Computed values

| Compound | Symmetry | Case | Method | Remark | Result | experiment |
|---|---|---|---|---|---|---|
| TaNbP2 | Pc | - | r²SCAN | - | a 4.710 Å; length of lattice vector b 4.710 Å; unit-cell parameter c 6.183 Å; mass density 8.794 g/cm3; mean nearest-neighbor separation 2.533 Å; angle β between the conventional lattice vectors a and c 112.4 deg | - |
| AlGaInSb₃ | P3m1 | Zn atom occupying an Al lattice site (ZnAl), 1 in 4 | PBEsol | - | calculated ε(lowest unoccupied) − ε(highest occupied) 0.000 eV | - |
| B2 CuPd | - | - | PBEsol | - | calculated electronic band gap 0.00 eV | band gap 0 eV (metallic, no gap) |
| titania(B) | - | (001) face, 12.4 Å film | r²SCAN | - | surface energy per unit area 0.62 J/m^2 | TiO2 (rutile, P42/mnm): mean surface energy 2.2 J/m² (anhydrous surface) |
| GeSi3C3Sn | P3m1 | neutral Sn-on-Ge antisite, 32-atom cell | PBEsol | - | average displacement of first-nearest-neighbor atoms away from the defect site 0.480 Å; maximum host-atom displacement 0.496 Å | - |
| rocksalt hafnium monocarbide (110) | Fm3̄m | 6.6 Å film | r²SCAN | - | DOS within ~0.2 eV of EF 0.167 states/eV per atom | - |
| C14 Laves phase CaLi2 | P63/mmc | (10-10) surface, 15.9 Å film | PBEsol | - | DOS within ~0.2 eV of EF 0.740 states/eV per atom | - |
| zincblende gallium bismuthide | - | - | RPBE | - | DOS within ~0.2 eV of EF 0.093 states/eV per atom | - |
| CrFeN₂ | P3m1 | - | SevenNet-0 (machine-learned potential) | doubtful: it relaxed to a cell whose proportions differ from the given one's by over 8% | C44 19.06 GPa; Hill-averaged Poisson ratio 0.432 | - |
| Al₂As₃K₄Na₂P | P1 | neutral antisite As on the Al sublattice (AsAl), 24-atom cell, from the pure elements | PBEsol+D3 | doubtful: it includes the strain energy of another functional's geometry | E_form 1.75 eV | - |
| NbO₄Ti (100) | Cmmm | 13.2 Å film | r²SCAN | - | work function Φ 4.76 eV | - |
| CSi3 | P3m1 | Al substituting for C (site 1 of 2), 1 in 8 | LDA | - | DOS within ~0.4 eV of EF 0.129 states/eV per atom | - |